{"compound": "B3 BeS", "system": "antimony substitutional on sulfur, 1-in-27 replacement", "method": "DFT (LDA)", "remark": "doubtful: it includes the strain energy of another functional's geometry", "substitution energy [eV]": 4.91}
{"compound": "Mo3VTa2 (101) surface", "space_group": "P4/mmm", "system": "t_film = 11.9 Å", "method": "DFT-PBEsol", "work function [eV]": 3.84}
{"compound": "MoTiCN", "space_group": "P63mc", "system": "phosphorus substitutional on nitrogen, 1-in-8 replacement", "method": "DFT-r2SCAN", "density of states within about 0.4 eV of the Fermi level [states/eV per atom]": 0.394, "spin polarisation near the Fermi level [%]": 20.48, "net spin moment of the cell [μB]": 8.188, "largest spin moment on one atom [μB]": 0.530}
{"compound": "TaY3O7", "space_group": "P-1", "system": "nitrogen substitutional on oxygen (site 1 of 7), 1-in-28 replacement", "method": "MACE-MPA-0 (machine-learned potential)", "substitution energy [eV]": 4.14}
{"compound": "Hf5Pd3", "space_group": "P4/mmm", "system": "(110) surface, 11.4 Å film", "method": "r²SCAN+SOC", "remark": "doubtful: it includes the strain energy of another functional's geometry", "surface energy [J/m²]": 1.86}
{"compound": "anti-CdCl2-type Cs2O", "method": "DFT-PBEsol", "volume [Å³ per atom]": 33.8, "observed": "volume = 33.10 Å³/atom (diffraction)"}
{"compound": "Co6BGe2", "space_group": "P-62m", "system": "Si substituting for Ge, 1 in 6", "method": "PET-OMat-S (machine-learned potential)", "substitution energy [eV]": -0.83}
{"compound": "AlV2Ti3", "space_group": "Cmmm", "method": "DFT-PBEsol", "transverse speed of sound in a polycrystal [km/s]": 2.676, "elastic Debye temperature [K]": 364.2}
{"compound": "Sn4IrCo3Mg4", "space_group": "I-42m", "method": "MACE-MPA-0 (machine-learned potential)", "volume [Å³ per atom]": 18.7}
{"compound": "MoZr2Ge2 (101) surface", "space_group": "P4/mbm", "system": "t_film = 9.9 Å", "method": "DFT-r2SCAN", "surface energy [J/m²]": 2.23}
{"compound": "Os2CeSi2 (100) surface", "space_group": "I4/mmm", "system": "t_film = 6.2 Å", "method": "DFT-PBEsol", "density of states within about 0.2 eV of the Fermi level [states/eV per atom]": 1.829}
{"compound": "A15 SnV3", "system": "chromium substitutional on tin, 1-in-8 replacement", "method": "DFT-r2SCAN", "density of states within about 0.4 eV of the Fermi level [states/eV per atom]": 1.173}
{"compound": "Ni2Pt", "system": "(010)-cut slab, approx. thickness 11 Å, Co instead of the outermost Ni", "method": "DFT-PBEsol", "magnetic moment [μB per atom]": 0.82}
{"compound": "AuPS2", "system": "isolated sheet", "method": "N12-SX", "computed widest gap near the Fermi level [eV]": 1.845, "computed gap between filled and empty levels [eV]": 1.845}
{"compound": "HfTeHI", "space_group": "R3m", "method": "r²SCAN+D3(BJ)", "volume [Å³ per atom]": 22.6}
{"compound": "Na2PbI4", "space_group": "Cmmm", "system": "Sb substituting for Pb, 1 in 4", "method": "DFT-PBEsol", "remark": "doubtful", "net spin moment of the cell [μB]": 0.333, "largest spin moment on one atom [μB]": 0.154}